First-principles data

According to r2SCAN+rVV10, S3O8 in P1 has a calculated band gap of 4.85 eV.
At the r²SCAN level, HfZnF6 in Fm-3m shows a calculated band gap of 6.88 eV.
According to HSE, LiAgNb2O6 in R3 has a calculated band gap of 3.62 eV.
At the r²SCAN level, KAlF4 in Cmcm shows a calculated band gap of 7.99 eV.
At the G0W0 with spin-orbit coupling level, CsAsH2 in Amm2 shows a calculated band gap of 3.38 eV.
According to HSE, zinc-blende SrO in F-43m has a calculated band gap of 3.87 eV. As measured, SrO (Fm-3m) has a band gap of 5.7 eV.
At the HSE level, LiNa2SbS4 in I-42m shows a calculated band gap of 3.22 eV.
According to GGA-PBEsol, Sr2CO6Se in P21/m has a calculated band gap of 4.30 eV.
According to DD-r2SCANH with spin-orbit coupling, Ba2TiSnO6 in Fm-3m has a calculated band gap of 5.19 eV.
At the HSE level, half-Heusler HfIrAs in F-43m shows a calculated band gap of 0.23 eV.
At the GW (G₀W₀@r2SCAN) level, SnHg2S4 in I-4 shows a calculated band gap of 1.79 eV.
According to r2SCAN+rVV10, Be2BP5O16 in P2 has a calculated band gap of 5.86 eV.
At the HSE level, Cu2Na4OTe2 in I4/mmm shows a calculated band gap of 0.70 eV.
At the GW (G₀W₀@r2SCAN) level, GeTe in Pmc21 (start: r²SCAN) shows a calculated band gap of 0.59 eV. In experiments on GeTe (distorted rock salt, R3m), the band gap is 0.6 eV.
At the DD-r2SCANH with spin-orbit coupling level, GaZn2CuS4 in I-4 shows a calculated band gap of 2.74 eV.
According to HSE, L-SbOF in Pnma has a calculated band gap of 4.48 eV.
According to HSE, CdCaF4 in R-3m has a calculated band gap of 6.11 eV.
At the r²SCAN level, AlZnAsSe in Pmm2 shows a calculated band gap of 1.55 eV.
At the HSE level, Nb2ScO2N3 in Cmcm shows a calculated band gap of 1.98 eV.
According to HSE, Li2Mg2O3 in R-3m has a calculated band gap of 6.66 eV.
At the HSE level, HfCeO4 in P21 shows a calculated band gap of 3.51 eV.
At the GGA-PBE level, CuRu2Zr2Sc in P-3m1 shows a calculated band gap of 0.00 eV.
According to HSE06+D3, CaH2 in P63/mmc has a calculated band gap of 0.00 eV.
According to r²SCAN, WLiNaO4 in Cc has a calculated band gap of 5.56 eV.